Calculated properties

HSE06 gives a neutral Li-on-Ge antisite in Li2CdGeS4 (Pmn21) (32-atom cell) a theoretical largest gap near E_F of 1.084 eV, a theoretical E_gap (HOMO-LUMO) of 1.084 eV, a total magnetic moment per cell of 1 Bohr magnetons and a maximum local spin moment of 0.236 Bohr magnetons. When undoped Li2CdGeS4 (Pmn21) is measured, the band gap is 3.1 eV (powder, diffuse reflectance). r2SCAN predicts that Bi incorporated on the Sr sublattice (BiSr) in monoclinic TiSrBaS4 (P2_1/m, No. 11) (1/4 substitution) has a theoretical largest gap near E_F of 1.612 eV and a theoretical E_gap (HOMO-LUMO) of 0.740 eV. HSE06 gives monoclinic SnAgAsTe3 (P2_1/m, No. 11) a theoretical largest gap near E_F of 0.791 eV and a theoretical E_gap (HOMO-LUMO) of 0.791 eV. HISS gives Ra incorporated on the La sublattice (RaLa) in triclinic RuLaBa2O6 (P-1, No. 2) (1/4 substitution) (remark: not the ground state) a theoretical largest gap near E_F of 2.144 eV, a theoretical E_gap (HOMO-LUMO) of 0.000 eV and a total magnetic moment per cell of 11 Bohr magnetons. GAM predicts that Se incorporated on the Ag sublattice (SeAg) in orthorhombic AlAgO2 (Pna2_1, No. 33) (1/8 substitution) has a theoretical largest gap near E_F of 0.437 eV and a theoretical E_gap (HOMO-LUMO) of 0.437 eV. Measurements on undoped AlAgO2 (Pna21) find a band gap of 2.83 eV. B1WC predicts that beta′-MoO3 has a theoretical largest gap near E_F of 2.821 eV and a theoretical E_gap (HOMO-LUMO) of 2.821 eV. When MoO3 (orthorhombic alpha-MoO3, Pnma) is measured, the band gap is 3.2 eV. r2SCAN gives Ag incorporated on the Bi sublattice (Ag_{Bi}) in tetragonal zircon VBiO4 (I4_1/amd, No. 141) (1/8 substitution) a theoretical largest gap near E_F of 2.412 eV and a theoretical E_gap (HOMO-LUMO) of 0.317 eV. TASK gives P incorporated on the O sublattice (P_{O}) (site 4 of 4) in orthorhombic VNbO5 (Pnma, No. 62) (1/20 substitution) a theoretical largest gap near E_F of 0.872 eV and a theoretical E_gap (HOMO-LUMO) of 0.872 eV.